At the PET-OMat-S (machine-learned potential) level, Ba3MgFe2O9 in P-3m1 shows an isotropic shear modulus μ (Hill approximation) of 57.39 GPa, a VRH Young's modulus of 144.3 GPa, an elastic modulus C11 of 180.7 GPa, an elastic modulus C12 of 60.68 GPa, an elastic modulus C13 of 55.03 GPa and an elastic modulus C33 of 189.1 GPa.
According to PET-OMat-S (machine-learned potential), Hf4ZnIn3 in I4/mmm has an isotropic shear modulus μ (Hill approximation) of 45.85 GPa, a VRH Young's modulus of 119.2 GPa, an elastic modulus C11 of 139.4 GPa, an elastic modulus C12 of 83.42 GPa, an elastic modulus C13 of 75.78 GPa and an elastic modulus C33 of 146.0 GPa.
At the DFT (r2SCAN) level, SrGa2As2 in P63/mmc (on the lattice of SrGa2P2) shows an isotropic shear modulus μ (Hill approximation) of 50.54 GPa, a VRH Young's modulus of 126.8 GPa, an elastic modulus C11 of 155.8 GPa, an elastic modulus C12 of 55.92 GPa and an elastic modulus C13 of 51.61 GPa.
According to SevenNet-0 (machine-learned potential), Cs2Ba2AsSb in P4mm (remark: doubtful: it relaxed to a cell whose proportions differ from the given one's by over 8%) has an isotropic shear modulus μ (Hill approximation) of 6.93 GPa, a VRH Young's modulus of 18.01 GPa, an elastic modulus C11 of 22.98 GPa, an elastic modulus C12 of 10.81 GPa, an elastic modulus C13 of 10.33 GPa and an elastic modulus C33 of 25.87 GPa.
At the MACE-MPA-0 (machine-learned potential) level, CuPd2In2 in P-3m1 shows an isotropic shear modulus μ (Hill approximation) of 21.09 GPa, a VRH Young's modulus of 58.43 GPa, an elastic modulus C11 of 110.9 GPa, an elastic modulus C12 of 78.13 GPa, an elastic modulus C13 of 55.43 GPa and an elastic modulus C33 of 170.8 GPa.
According to PET-OMat-S (machine-learned potential), Cr3Co in Cmcm has an isotropic shear modulus μ (Hill approximation) of 88.27 GPa, a VRH Young's modulus of 222.3 GPa, a νH of 0.259, a longitudinal wave velocity of the polycrystalline aggregate of 5.904 km/s, a transverse sound velocity vt of the polycrystalline aggregate of 3.366 km/s and a Debye temperature from elastic wave velocities of 494.1 K.
According to DFT-PBEsol, PdPtLiZn in I4/mmm has an isotropic shear modulus μ (Hill approximation) of 59.21 GPa, a VRH Young's modulus of 155.3 GPa, an elastic modulus C11 of 229.9 GPa, an elastic modulus C12 of 62.62 GPa, an elastic modulus C13 of 110.5 GPa and an elastic modulus C33 of 209.0 GPa.
At the MACE-MPA-0 (machine-learned potential) level, Ta2IrAl3 in P63/mmc shows an isotropic shear modulus μ (Hill approximation) of 89.50 GPa, a VRH Young's modulus of 232.4 GPa, an elastic modulus C11 of 302.9 GPa, an elastic modulus C12 of 133.8 GPa, an elastic modulus C13 of 134.4 GPa and an elastic modulus C33 of 320.6 GPa.
According to SevenNet-l3i5 (machine-learned potential), LiSbO3 in R-3c has an isotropic shear modulus μ (Hill approximation) of 90.72 GPa, a VRH Young's modulus of 225.6 GPa, an elastic modulus C11 of 277.2 GPa, an elastic modulus C12 of 87.32 GPa, an elastic modulus C13 of 92.00 GPa and an elastic modulus C33 of 227.8 GPa.
At the PET-MAD-S 1.6 (machine-learned potential) level, Fr3CuAg2Bi2 in P-1 (P-1 order with 33% unlike pairs) shows an isotropic shear modulus μ (Hill approximation) of 5.92 GPa, a VRH Young's modulus of 16.01 GPa, an ω_max(Γ) of the simulation cell of 216.4 cm^-1, a configurational energy relative to the ordered C2/m structure containing 67% unlike pairs of 0.278 meV atom⁻¹, a νH of 0.353 and a longitudinal wave velocity of the polycrystalline aggregate of 1.894 km/s.
According to DFT (r2SCAN), ordered In0.5Al0.5Se in Cm has an isotropic shear modulus μ (Hill approximation) of 13.77 GPa, a VRH Young's modulus of 33.71 GPa, a νH of 0.225, a longitudinal wave velocity of the polycrystalline aggregate of 2.934 km/s and a transverse sound velocity vt of the polycrystalline aggregate of 1.749 km/s.
According to PET-OMat-S (machine-learned potential), InCrO2 in C2/m has an isotropic shear modulus μ (Hill approximation) of 66.66 GPa, a VRH Young's modulus of 170.9 GPa, a νH of 0.282, a longitudinal wave velocity of the polycrystalline aggregate of 5.959 km/s, a transverse sound velocity vt of the polycrystalline aggregate of 3.286 km/s and a Debye temperature from elastic wave velocities of 459.4 K.
At the PET-MAD-S 1.6 (machine-learned potential) level, Nb3AlN in Cmcm shows an isotropic shear modulus μ (Hill approximation) of 84.95 GPa, a VRH Young's modulus of 221.1 GPa, a νH of 0.302, a longitudinal wave velocity of the polycrystalline aggregate of 6.414 km/s, a transverse sound velocity vt of the polycrystalline aggregate of 3.419 km/s and a Debye temperature from elastic wave velocities of 465.2 K.
At the DFT-PBEsol level, CaWO4 in I41/a shows an isotropic shear modulus μ (Hill approximation) of 28.71 GPa, a VRH Young's modulus of 77.09 GPa, an elastic modulus C11 of 142.8 GPa, an elastic modulus C12 of 70.61 GPa and an elastic modulus C13 of 45.93 GPa. In experiments on it, the shear modulus is 37.23 GPa (tetragonal, 293 K, Hill average of measured adiabatic single-crystal elastic constants), the Young's modulus is 96 GPa, the C11 is 146 GPa (tetragonal, single crystal, 298 K), the C12 is 65.2 GPa (1.5 K, ultrasound velocities) and the C13 is 41 GPa (scheelite, single crystal, 298 K).
According to PET-OMat-S (machine-learned potential), Fe3Co2PtNi2 in Fmmm has an isotropic shear modulus μ (Hill approximation) of 83.21 GPa, a VRH Young's modulus of 217.0 GPa, a νH of 0.304, a longitudinal wave velocity of the polycrystalline aggregate of 5.320 km/s, a transverse sound velocity vt of the polycrystalline aggregate of 2.822 km/s and a Debye temperature from elastic wave velocities of 411.6 K.
According to DFT (r2SCAN), lead metastannate in R-3 has an isotropic shear modulus μ (Hill approximation) of 22.94 GPa, a VRH Young's modulus of 56.71 GPa, an elastic modulus C11 of 155.4 GPa, an elastic modulus C12 of 59.68 GPa and an elastic modulus C13 of 17.79 GPa.
According to MEAM (force field), Mn3Fe2Ni2 in R3m has an isotropic shear modulus μ (Hill approximation) of 52.93 GPa, a VRH Young's modulus of 143.0 GPa, an elastic modulus C11 of 252.1 GPa, an elastic modulus C12 of 124.1 GPa, an elastic modulus C13 of 107.7 GPa and an elastic modulus C33 of 256.0 GPa.
At the MACE-MPA-0 (machine-learned potential) level, Ba2CuFeO3S in P4/nmm shows an isotropic shear modulus μ (Hill approximation) of 40.85 GPa, a VRH Young's modulus of 105.4 GPa, an elastic modulus C11 of 129.9 GPa, an elastic modulus C12 of 73.16 GPa, an elastic modulus C13 of 55.23 GPa and an elastic modulus C33 of 126.7 GPa.
According to PET-MAD-S 1.6 (machine-learned potential), TiWAlC in P-6m2 has an isotropic shear modulus μ (Hill approximation) of 123.5 GPa, a VRH Young's modulus of 296.3 GPa, an elastic modulus C11 of 311.5 GPa, an elastic modulus C12 of 67.64 GPa, an elastic modulus C13 of 98.20 GPa and an elastic modulus C33 of 332.2 GPa.
According to PET-MAD-S 1.6 (machine-learned potential), Zn2SnPbW2O12 in P-3 has an isotropic shear modulus μ (Hill approximation) of 64.07 GPa, a VRH Young's modulus of 172.6 GPa, an elastic modulus C11 of 300.4 GPa, an elastic modulus C12 of 165.9 GPa, an elastic modulus C13 of 134.8 GPa and an elastic modulus C33 of 238.0 GPa.
According to SevenNet-0+D3(BJ) (machine-learned potential), InAl2P3 in Imm2 (on the lattice of InAl2As3) has an isotropic shear modulus μ (Hill approximation) of 33.94 GPa, a VRH Young's modulus of 81.13 GPa, a νH of 0.195, a longitudinal wave velocity of the polycrystalline aggregate of 5.503 km/s, a transverse sound velocity vt of the polycrystalline aggregate of 3.387 km/s and a Debye temperature from elastic wave velocities of 383.2 K.
At the MACE-MPA-0 (machine-learned potential) level, Hf7Rh6 in R-3m shows an isotropic shear modulus μ (Hill approximation) of 54.20 GPa, a VRH Young's modulus of 145.6 GPa, an elastic modulus C11 of 243.1 GPa, an elastic modulus C12 of 87.40 GPa, an elastic modulus C13 of 112.5 GPa and an elastic modulus C33 of 286.7 GPa.
According to PET-OMat-S (machine-learned potential), Ti2FeIr2PdTl2 in P-4m2 has an isotropic shear modulus μ (Hill approximation) of 64.44 GPa, a VRH Young's modulus of 171.1 GPa, an elastic modulus C11 of 210.9 GPa, an elastic modulus C12 of 128.5 GPa, an elastic modulus C13 of 144.7 GPa and an elastic modulus C33 of 239.3 GPa.
According to MACE-MPA-0 (machine-learned potential), TiMoAs in P-62m has an isotropic shear modulus μ (Hill approximation) of 79.14 GPa, a VRH Young's modulus of 209.5 GPa, an elastic modulus C11 of 311.6 GPa, an elastic modulus C12 of 175.0 GPa, an elastic modulus C13 of 134.2 GPa and an elastic modulus C33 of 280.6 GPa.